First-principles data

Within DFT (r2SCAN), VCuGa$_{2}$ (#123) is found to have an energy of formation of -0.2 eV per atom.
MgIn$_{2}$SnN$_{4}$ (#25) was studied in PET-MAD-S 1.6 (machine-learned potential), where its volume equals 14 Å³ per atom.
Within LAK, Na$_{2}$TlSbO$_{4}$ (#121) is found to have an energy of formation of -1.6 eV per atom.
La$_{2}$NiSnO$_{6}$ (#123) (at 4.5 GPa) was studied in DFT (LDA), where its density of states within about 0.2 eV of the Fermi level equals 0.150 states/eV per atom, its spin polarisation near the Fermi level equals 1.95 % and its largest spin moment on one atom equals 0.453 μB.
Within MACE-MPA-0 (machine-learned potential), YZr$_{2}$Co$_{4}$Zn (#166) (remark: doubtful: it relaxed to a cell whose proportions differ from the given one's by over 8%) is found to have an energy of formation of -0.2 eV per atom.
ZnV$_{2}$O$_{4}$ (#160) (spin-paired calculation) was studied in DFT (PBEsol), where its lattice constant a equals 5.661 Å, its lattice constant c equals 15.14 Å, its density equals 5.482 g/cm³ and its mean distance to the nearest neighbour equals 1.912 Å. Experimentally, ZnV2O4 (spinel, Fd-3m) has a density of 5.16 g/cm³ (X-ray density).
Within PET-OMat-S (machine-learned potential), Ga$_{2}$Al$_{5}$P$_{7}$ (#160) (remark: without LO-TO splitting) is found to have a top optical phonon of 465 cm⁻¹.
CdPI (#63) was studied in rVV10, where its volume equals 32 Å³ per atom.
V$_{2}$TiTa$_{2}$C$_{5}$ (#160) was studied in SevenNet-l3i5 (machine-learned potential), where its bulk modulus equals 292 GPa.
Within BEEF-vdW, MAX-phase Nb$_{2}$GaC (-1% axial strain in the [0001] direction) is found to have a volume of 15 Å³ per atom.
Within AM05, AuSb$_{3}$O$_{6}$ (#10) is found to have a calculated smallest direct gap of 0.638 eV.
TiWNiAl5 (P2) (-1.5% uniaxial strain along [010]) was studied in DFT (r2SCAN), where its lattice constant a equals 4.879 Å, its lattice constant b equals 5.222 Å, its lattice constant c equals 4.999 Å, its density equals 6.142 g/cm³, its mean distance to the nearest neighbour equals 2.588 Å and its shortest distance from Ni to its first shell of neighbours equals 2.592 Å.
Within DFT (LDA), SrV2Al9 (P6/mmm) is found to have a density of states within about 0.4 eV of the Fermi level of 0.508 states/eV per atom.
Within hybrid DFT (HSE06), FeAgO$_{4}$ (#82) (+0.8% equibiaxial strain in (100)) is found to have a largest spin moment on one atom of 1.454 μB.
trigonal BaSi$_{2}$ was studied in DFT (r2SCAN), where its volume equals 26 Å³ per atom. In experiments on it, the volume is 25.20 Å³/atom (diffraction).
ScNiNS (#123) was studied in DFT (PBEsol), where its density of states within about 0.2 eV of the Fermi level equals 0.459 states/eV per atom and its mean Fermi velocity equals 4.901 10⁵ m/s.